crystal  symmetry  case  expt.  functional  remark  result
Mg2 O8 Pd3  P63mc, #186  -  -  PBEsol  -  a-axis length 6.054 Å; c-axis lattice parameter 9.043 Å
Cd6S3Se2Te  Cm  neutral Te interstitial, 36-atom cell, from the pure elements  -  PET-OMAD-S (machine-learned potential)  -  ΔE_f 1.9 eV
InGa2P2As  Cm  (010) surface, 4.0 Å film  -  r2SCAN  -  average nearest-neighbor distance ⟨d_NN⟩ 2.347 Å; distance between the top and bottom atomic planes of the slab 2.700 Å; shortest interatomic contact 2.282 Å
Al1 In1 N2(110) surface  I-42d, #122  8.3 Å film  -  PBE+rVV10L  -  electron affinity χ 4.4 eV
Ge1 Pb4 Si1(101) surface  P4/mmm, #123  4.1 Å film  -  PBE  doubtful  DOS within ~0.2 eV of E_F 0.412 states/eV per atom
tetragonal BaWO4(001) surface  -  9.7 Å film  -  PW91  -  electron affinity χ 2.5 eV
Mo1 S1 Te1  R3m, #160  two-dimensional crystal, 4 layers  -  PBE+D3(BJ)  -  cleavage energy 0.8 J/m2
hcp Al(11-20) surface  P63/mmc, #194  10.0 Å film  Al (phase not stated): mean surface energy = 1.08 J/m² (at melting point)  PET-OMAD-S (machine-learned potential)  -  E_surf 1.1 J/m2
Ge1 In2 O7 Si1  Cm, #8  H(i)^{0}, 33-atom cell  -  PBEsol  -  maximum atomic displacement in the host lattice 0.890 Å
Co1 Ni2 Pd3(100) surface  C2/m, #12  6.4 Å film  -  LDA  -  net magnetic moment μ 0.7 Bohr magnetons per atom
O4 Si1 W1  Cmmm, #65  -  -  PBEsol  -  calculated band gap E_g 0.0 eV
Co1 Fe1 Ni2(110) surface  P4mm, #99  5.2 Å film  -  MEAM (force field)  -  E_surf 2.1 J/m2
ZnAl2O4 spinel  Fd-3m  Sn substituting for Al, 1 in 8  -  LDA  doubtful: it includes the strain energy of another functional's geometry  substitution energy 6.5 eV
Ge1 O8 Ti3  Imm2, #44  -  -  PBE  doubtful: it includes the strain energy of another functional's geometry  E_form -2.6 eV/atom
Mo1 N2 Ta1  P-3m1, #164  C(i)^{0}, 36-atom cell, from the pure elements  -  PET-OMat-S (machine-learned potential)  -  ΔE_f 4.2 eV
trigonal Se  P3221, #154  H(i)^{0}, 27-atom cell  -  PBE+D3(BJ)  -  maximum atomic displacement in the host lattice 0.294 Å
Ag1 Ti2(001) surface  I4/mmm, #139  6.0 Å film  -  WC  doubtful: it includes the strain energy of another functional's geometry  E_surf 3.1 J/m2
Al2 C1 Mo4 N1  P-3m1, #164  -  -  PBE  -  DOS within ~0.4 eV of E_F 0.758 states/eV per atom
alpha-cristobalite SiO2  P41212  (001) surface, 8.7 Å film  SiO2 (phase not stated): electron affinity = 0.9 eV  LDA  -  electron affinity χ 4.0 eV
Ba1 Cu3 Ga4  P4/mmm, #123  -  -  PBE  -  DOS within ~0.4 eV of E_F 0.447 states/eV per atom
Ge1 S1 Se1  P3m1, #156  I(S), 1 in 9  -  PBE+D3(BJ)  -  calculated energy gap between occupied and unoccupied states 0.000 eV
S1 Se3 Ti2  P3m1, #156  As(Se) (site 2 of 3), 1 in 12  -  LDA  -  substitution energy 1.4 eV
In2PAs  P-4m2  -  -  GW (G0W0@PBE)  -  calculated band gap E_g 0.6 eV
Nb2O5  Pmmn  (010) surface, 6.4 Å film  Nb2O5 (phase not stated): ionisation energy = 7.79 eV  PBEsol  -  ionization potential (IP) 5.8 eV
Mg1 S1 Se1 Zn1  P3m1, #156  -  -  revPBE+D3(BJ)  doubtful: it includes the strain energy of another functional's geometry  E_form -1.0 eV/atom
Sc2InGaAl4O12  P1  -  -  revPBE  doubtful  orientationally averaged effective hole mass (harmonic average) 5.256 m₀
Se6 Sn1 Ti1 Zr1  Cm, #8  two-dimensional crystal, 2 layers  -  PBE+D3(BJ)  -  average nearest-neighbor distance ⟨d_NN⟩ 2.608 Å; thickness excluding van der Waals radii 9.357 Å; average interlayer spacing 6.024 Å
Fe2 S1 Se1  P4mm, #99  two-dimensional crystal, 4 layers  -  LDA  doubtful  DOS within ~0.2 eV of E_F 0.636 states/eV per atom
Nb4 S5 Se3  P3m1, #156  Cl(S) (site 4 of 5), 20% Cl  -  PBE+SOC  doubtful: the average over energy may be far from the value at the Fermi level itself, and can even change the other way  DOS within ~0.4 eV of E_F 0.539 states/eV per atom
Br2 Cs2 I4 Sn1(101) surface  I4/mmm, #139  20.5 Å film  Br2 Cs2 I4 Sn1 (alloy, Fm-3m): optical gap = 1.4 eV (film, UV-vis-NIR absorption edge)  HSE06@PBE  -  calculated direct band gap 1.302 eV
zinc-blende BP(110) surface  F-43m, #216  7.9 Å film  bulk BP (F-43m): band gap = 2.0 eV (300 K)  HSE06  -  calculated band gap E_g 1.3 eV
Ge7 Si1  R3, #146  -  -  Tersoff (force field)  -  mixing energy relative to Ge and Si in the R-3 structure 12.87 meV atom⁻¹